formula & symmetry & system & functional & remark & result & lab value \\
\hline
B1 TiC & - & (0 0 1)-oriented surface, 17.2 Å film & MEAM (force field) & - & surface energy per unit area 2.97 J/m² & TiC (Fm-3m): mean surface energy = 1.19 J/m² (polycrystal) \\
AgTlSe & No. 62 & (0 1 0)-oriented surface, 6.9 Å film & PBE0@PBE & - & theoretical minimum direct band gap 2.350 eV & - \\
ordered Mg$_{0.5}$Zn$_{0.5}$O & No. 156 & neutral V$_\text{Zn}$, 36-atom cell, from the pure elements & SevenNet-0 (machine-learned potential) & - & formation energy E$_f$ 5.29 eV & - \\
GaS & No. 187 & sheet, 3 layers & HSE06@PBE & - & theoretical electronic band gap 2.56 eV & GaS (hexagonal layered, P63/mmc): optical gap = 3.02 eV (few layers, film, 2 layers, UV-visible absorption spectroscopy) \\
ordered WS$_{1.5}$Se$_{0.5}$ & No. 156 & P$_\text{S}$ (site 3 of 3), 1 in 12 & PET-OMat-S (machine-learned potential) & doubtful: it includes the strain energy of another functional's geometry & substitution energy 1.30 eV & - \\
ordered Hf$_{0.5}$Ti$_{0.5}$Te$_2$ & No. 164 & - & r²SCAN+rVV10 & - & electronic density of states near the Fermi level (within about 0.4 eV) 0.320 states/eV per atom & - \\
AgO & P42/mmc & (101) surface, 5.6 Å film & PBEsol & - & surface energy per unit area 0.49 J/m² & - \\
Ag5Pb2O6 & P-31m & Bi substituting for Pb, 1 in 4 & r2SCAN & - & electronic density of states near the Fermi level (within about 0.4 eV) 0.063 states/eV per atom & - \\